r2SCAN+rVV10 run on CaLaO2(O2) (#8) finished: shear modulus = 29 GPa, Young's modulus = 77 GPa
r2SCAN run on NdVGe3 (P63/mmc) finished: bulk modulus = 94 GPa
r2SCAN run on PbSiO4 (#82) finished: magnetic moment = 0.00 μB per atom
r2SCAN run on Sr6BiO8 (#225) finished: calculated band gap = 0.00 eV
DD-r2SCANH with spin-orbit coupling run on Sr4Ti3O10 (I4/mmm) finished: calculated band gap = 3.93 eV; vs observed: Sr4Ti3O10 (I4/mmm): band gap 3.39 eV (film, 49.3 nm, in the basal plane, ellipsometry and reflectivity)
r2SCAN+rVV10 run on Cd5OS4 (10-2) surface (#4) finished: surface energy = 0.62 J/m²
r2SCAN run on NbB3 (#15) finished: density = 6.01 g/cm³, energy above competing phases = 95 meV/atom, cohesive energy = 6.74 eV/atom, states at Fermi level = 0.22 per eV per atom
r2SCAN run on LiHf2H6 (#139) finished: calculated band gap = 0.00 eV
r2SCAN run on TiTa5C3 (C2/m) finished: volume = 13.8 Å³ per atom
the RPA on formation and cohesion (on r2SCAN's orbitals) run on CuAu-I-type MnPd finished: cohesive energy by the RPA = 3.59 eV per atom
r2SCAN run on Ba2ZnF6 (#139) finished: magnetic moment = 0.00 μB per atom
r2SCAN run on SiTe (Cmc21) finished: shear modulus = 14 GPa, Young's modulus = 35 GPa
r2SCAN run on BaAu3Sb (101) surface (#129) finished: surface energy = 0.51 J/m²
HSE06 run on NaScCl4 (#60) finished: calculated least direct gap = 5.39 eV
DD-r2SCANH with spin-orbit coupling run on CaZn2N2 (#164) finished: calculated band gap = 2.07 eV; vs observed: band gap 1.98 eV (trigonal, isostructural to CaMg2N2, ceramic, 10 K, photoluminescence)
r2SCAN+DMFT at 600 K run on Mg2RuO4 (P4122), double counting: following, bands: r2scan, kelvin: 600 finished: magnetic ions' share of the states at the poorer edge of the gap by DMFT, taken as 0 if there is no gap or a wide band sets it = 76 %
r2SCAN+rVV10 run on chalcopyrite MgSiAs2 (I-42d), (103) surface finished: surface energy = 0.97 J/m²
r2SCAN run on InAl2N3 (150) surface (#36) finished: surface energy = 1.97 J/m²
r2SCAN run on VNi15Al4 (#123) finished: density = 7.90 g/cm³, energy above competing phases = 0 meV/atom, cohesive energy = 4.84 eV/atom, states at Fermi level = 0.49 per eV per atom
r2SCAN+DMFT at 600 K with a fixed double counting, paramagnetic run on Hf6NiAl2 (#40) finished: paramagnet's gap by DMFT = 0.0 eV, mass enhancement by DMFT = 1.01, electronic heat capacity coefficient γ by DMFT, per formula unit = 17.0 mJ/(mol K²), largest instantaneous local moment along one axis by DMFT = 1.04 μB, paramagnet's largest lasting local moment along one axis by DMFT = 0.02 μB
r2SCAN run on BeGeP2 (I-42d) finished: relative energy of the α-NaFeO2-type form = 568 meV per atom
r2SCAN+DMFT at 600 K run on Sr2GaIrO6 (#12) finished: magnetic ions' share of the states at the poorer edge of the gap by DMFT, taken as 0 if there is no gap or a wide band sets it = 0.00 %
r2SCAN run on GaAl3As4 (P-43m) finished: calculated band gap = 1.52 eV; vs observed: Ga0.25Al0.75As (alloy, F-43m): band gap 2.0 eV (300 K, indirect, Schottky barrier photoresponse)
AFQMC on cohesion (against r2SCAN) run on ordered Ga0.5Al0.5P (#115) finished: correction by AFQMC to the cohesive energy = 0.10 eV per atom